Simulation summary

Compound & Symmetry & Case & Method & Remark & Result & experiment \\
\hline
(100)-oriented Ni$_{2}$Al$_{5}$ surface & C2/m, monoclinic & 8.9 Å thick film & DFT-PBEsol & - & calculated band gap 0.00 eV & - \\
RuAl2 & P4/mmm & Ge substituting for Al, 1 in 16 & DFT-PBE & doubtful: it includes the strain energy of another functional's geometry & substitution energy 0.70 eV & - \\
ZnSiP$_{2}$ & R3m, rhombohedral & point defect Se$_\text{P}$ (next to 1 Si and 3 Zn), substitution level 1/14 & SevenNet-0 (machine-learned potential) & - & substitution energy -0.80 eV & - \\
Ag$_{2}$AlInO$_{4}$ & P$\bar{3}$1m, trigonal & - & MACE-MPA-0 (machine-learned potential) & - & energy of formation -1.61 eV/atom & - \\
shcherbinaite (V$_{2}$O$_{5}$) & - & - & DFT-PBEsol & - & calculated smallest direct gap 2.034 eV & smallest direct gap = 2.3 eV (powder, diffuse reflectance) \\
BiSbSe$_{2}$Te & R3m, rhombohedral & two-dimensional structure, 3-layer slab & PBE+D3(BJ) & - & electron affinity 4.77 eV & - \\
InAlP2 & Cm & (010) surface, 4.0 Å film & DFT-PBEsol & - & ionization energy 5.81 eV & - \\
Sc$_{2}$GaN$_{3}$ & I4/mmm, tetragonal & - & DFT-r2SCAN & - & calculated smallest direct gap 0.871 eV & - \\
Mn$_{6}$InGaC$_{2}$ & Fm$\bar{3}$m, cubic & - & DFT-PBEsol & - & density of states within about 0.4 eV of the Fermi level 0.918 states/eV per atom; spin polarisation near the Fermi level -28.78 %; largest spin moment on one atom 1.241 μB & - \\
CdBe$_{3}$SSe$_{3}$ & R3m, rhombohedral & point defect Se$_\text{S}^{0}$, pure-element reservoirs, 32-atom supercell & DFT-PBEsol & - & defect formation energy 0.39 eV & - \\
W2SiGe & Pmm2 & neutral W vacancy (next to 4 Ge and 2 Si), 32-atom cell, from the pure elements & MACE-MPA-0 (machine-learned potential) & - & defect formation energy 0.83 eV & - \\
ScGaYAlN4 & Pm & - & PET-OMat-S (machine-learned potential) & - & elastic Debye temperature 447.5 K & - \\
(010)-oriented VMo$_{3}$ surface & Cmmm, orthorhombic & 6.6 Å thick film & DFT-PBEsol & - & surface energy 3.17 J/m2 & - \\
In$_{2}$S$_{3}$ & R$\bar{3}$m, rhombohedral & - & DFT-HSE06 & - & calculated band gap 1.47 eV & In2S3 (I41/amd): band gap = 1.96 eV \\
NbSSe & P3m1, trigonal & two-dimensional structure, 3-layer slab & DFT (LDA) & - & density of states within about 0.2 eV of the Fermi level 0.602 states/eV per atom & - \\
(010)-oriented ordered NiGe$_{0.5}$Si$_{0.5}$ surface & Pmc2$_{1}$, orthorhombic & 11.2 Å thick film & DFT-PBE & doubtful: it includes the strain energy of another functional's geometry & surface energy 2.05 J/m2 & - \\
orthorhombic SiSe$_{2}$ & Ibam, orthorhombic & point defect Vac$_\text{Se}^{0}$, +1.5% biaxial (100) strain, 36-atom supercell, Se-rich conditions & MACE-MPA-0+D3(BJ) (machine-learned potential) & - & defect formation energy 2.59 eV & - \\
Se & P3$_{1}$21, trigonal & point defect I$_\text{Se}$, substitution level 1/27 & PBE+D3(BJ) & - & substitution energy 0.64 eV & - \\
PtPd$_{2}$NiSi$_{4}$ & Pm, monoclinic & - & r²SCAN+rVV10 & - & density of states within about 0.4 eV of the Fermi level 0.249 states/eV per atom & - \\
(001)-oriented V$_{2}$Cl surface & C222, orthorhombic & 17.2 Å thick film & r²SCAN+rVV10 & doubtful: it includes the strain energy of another functional's geometry & surface energy 4.48 J/m2 & - \\
RbLuSe2 & R-3m & (11-20) surface, 4.2 Å film & PBE+D3(BJ) & - & surface energy 0.52 J/m2 & - \\
L11 NiCu & R-3m & Au substituting for Cu, 6.25% Au & DFT-PBEsol & - & lattice constant a 2.488 Å; lattice constant c 12.29 Å; mean distance from the doped site to its 12 nearest neighbours 2.550 Å; change in volume per atom 1.851 % & - \\
PdNiGeSi & Pmn21 & (100) surface, 5.0 Å film & DFT-PBE & - & surface energy 1.18 J/m2 & - \\
HfPtBi & I4mm & (110) surface, 7.2 Å film & DFT-PBE & - & mean distance to the nearest neighbour 2.816 Å; distance between the film's outermost nuclei 4.940 Å; shortest distance between two atoms 2.623 Å & - \\